DFT results

Crystal; Symmetry; Case; Theory; Remark; Result; experimental value
orthorhombic BrCl; Cmcm, #63; neutral hydrogen in an interstitial position, 32-atom simulation cell; PBEsol+D3(BJ); -; "M_tot per cell 1.002 μB; largest on-site spin moment 0.194 μB"; -
ZrFeCo4; F-43m; -; PBEsol+DMFT; -; "highest long-lived on-site d-electron moment in the paramagnetic (PM) phase 2.631 μB; largest instantaneous d-shell magnetic moment 2.816 μB"; -
monoclinic Al3Ga2InSb6; Cm, #8; silicon dopant on a gallium site (site 2 of 2), on 1 of 6 sublattice sites; r2SCAN+rVV10; doubtful; substitution energy 1.4 eV; -
ZnCdAs2O7; P1; -; HSE; -; calculated bandgap 3.9 eV; -
CaMg2Cu4; I4/mcm; -; SevenNet-0 (machine-learned potential); -; "stiffness matrix element C44 22.58 GPa; Poisson's ratio (Voigt–Reuss–Hill average) 0.410; polycrystalline P-wave velocity 4.135 km/s; transverse wave speed c_T in a polycrystalline solid 1.611 km/s; elastic Debye temperature θ_D 208.9 K"; -
hexagonal CrSi2; -; -; v2-sregTM; -; "calculated widest DOS gap near the Fermi level E_F 0.495 eV; calculated energy gap between occupied and unoccupied states 0.495 eV"; band gap 0.3 eV (300 K)
V4Cr; R-3m; (10-11) surface, 13.8 Å film; r²SCAN; -; average DOS within approximately ±0.2 eV of the Fermi level 1.183 states/eV per atom; -
cubic RuMoNb2; Fm-3m, #225; neutral nitrogen in an interstitial position, pure-element reservoirs, 32-atom supercell; r²SCAN; -; ΔE_f -0.3 eV; -
tetragonal AlAgSe2; P-4m2, #115; gallium dopant on an aluminum site, on 1 of 8 sublattice sites; GGA-PBEsol; -; "calculated widest DOS gap near the Fermi level E_F 0.538 eV; calculated energy gap between occupied and unoccupied states 0.538 eV"; undoped AlAgSe2 (I-42d): band gap 2.55 eV
tetragonal AlAg8(001) surface; I4/mmm, #139; slab thickness = 4.1 Å; r2SCAN+SOC; doubtful: it includes the strain energy of another functional's geometry; surface formation energy 1.0 J/m^2; -
chalcopyrite CuBSe2; I-42d, #122; ruthenium dopant on a copper site, on 1 of 8 sublattice sites; PBEsol+SOC; doubtful; "M_tot per cell 0.310 μB; largest on-site spin moment 0.171 μB; largest orbital moment magnitude on any atom 0.012 μB"; -
rhombohedral Pt2HfS6; R-3, #148; -; r2SCAN+D3(BJ); -; "length of lattice vector a 6.061 Å; c-axis lattice parameter 17.28 Å"; -